Computed values

dihafnium nitride (No. 136), +3.6% (001) biaxial strain by PBEsol → cell length a 5.479 angstrom, c-axis lattice parameter 3.168 angstrom, crystal density 12.96 g/cm^3, mean nearest-neighbor separation 2.227 angstrom, shortest Hf–neighbor distance in the first coordination shell 2.227 angstrom, longest center-to-vertex distance in the Hf coordination polyhedron 2.309 angstrom
ordered Ga0.5In0.5N (No. 166) by LDA (remark: without LO-TO splitting) → maximum zone-center phonon frequency (no LO-TO splitting) 572 cm^-1
tantalum carbide (No. 187), lattice fixed to that of TaN by optB88-vdW → density of states within about 0.2 eV of the Fermi energy 0.743 states/eV per atom, ⟨vF⟩ 4.065 10⁵ m/s
Al4NPAs2 (No. 8) by PBEsol → calculated Eg 0.15 eV
lead iodide, two-dimensional crystal by PBEsol → ionisation energy 6.33 eV
ordered W0.5Mo0.5N (No. 44), under uniaxial strain of -1% in the [100] direction by r²SCAN → strain energy per atom 1.887 meV/atom, uniaxial stress σ (positive in tension) -5.155 GPa
NaAgSe (No. 129) by PBEsol → formation energy -0.60 eV per atom
zinc-blende ZnS by PET-OMat-S (machine-learned potential) → energy relative to the R3m phase -0.62 meV/atom
Sb2S3 (R-3m), -0.75% biaxial strain in the (0001) plane by PBE+D3(BJ) → lowest optical phonon frequency at Γ (imaginary shown as negative) 56.96 cm^-1
Ti2Pt2GeSi (Pmn21) by revTPSS (remark: doubtful: the average over energy may be far from the value at the Fermi level itself, and can even change the other way) → density of states within about 0.4 eV of the Fermi energy 0.459 states/eV per atom
Sr2FeWO6 (P21/c) by PBE+U → cell length a 5.762 angstrom, b-axis length 5.781 angstrom, c-axis lattice parameter 9.815 angstrom, lattice parameter β (conventional cell) 125.9 degrees [experiment: a = 5.65, c = 7.94 Å (double perovskite, on the paper's own axes)]
inverse spinel magnesium gallate (No. 74), under uniaxial strain of -1.6% in the [010] direction by HSE06@PBE → calculated smallest direct gap 4.534 eV
PbCl2-type calcium fluoride by SevenNet-0 (machine-learned potential) → volume 12.9 Å³/atom [experiment: CaF2 (Fm-3m): volume = 13.59 Å³/atom (diffraction)]
GeSb2STe3, two-dimensional crystal, uniaxial ε = -1.6% along the shortest lattice translation by HSE06 (remark: doubtful) → ionisation energy 4.51 eV
ZnGeN2 (R3m) by PBE+D3(BJ) → volume 11.7 Å³/atom [experiment: ZnGeN2 (Pna21): volume = 11.40 Å³/atom (diffraction)]
Bi3SbTe6, two-dimensional crystal, ε_biax = -2.4% in plane by PBEsol → ionisation energy 5.00 eV
Ga2AlP2As (No. 156), at p = 2 GPa by PBEsol → lowest optical phonon frequency at Γ (imaginary shown as negative) 64.15 cm^-1, orientationally averaged electronic relative permittivity εr,∞ 10.30
Cs2LiLuCl6 (No. 166), under uniaxial strain of +2.4% in the [11-20] direction, other dimensions fixed by HSE06@PBE → calculated Eg 6.82 eV
ordered VSe0.5Te0.5 (No. 187) by AM05 (remark: not the ground state) → density of states within about 0.2 eV of the Fermi energy 0.791 states/eV per atom, ⟨vF⟩ 1.798 10⁵ m/s, spin polarisation near the Fermi level 36.09 %, largest atomic spin magnetic moment 1.662 Bohr magnetons
Cd2MgSe3 (P3m1), +3% uniaxial strain along [1-100] by PBE → calculated Eg 0.98 eV
sodium tetrachloroindate (No. 166) by PBEsol → electron effective mass m* 0.43 m0
Ag2CuSn (No. 31), under biaxial strain of +1.6% in the (100) plane, other dimensions fixed by MACE-MPA-0 (machine-learned potential) → strain energy per atom 4.019 meV/atom, mean in-plane stress σ∥ (positive = tensile) 2.168 GPa
ScAl3C3 (P63/mmc), +1% uniaxial strain along [0001] by CHGNet 0.3.0 (machine-learned potential) → strain energy per atom 0.613 meV/atom, uniaxial stress σ (positive in tension) 1.829 GPa
CaSrZr2O6 (No. 123) by SCAN → electron effective mass m* 0.52 m0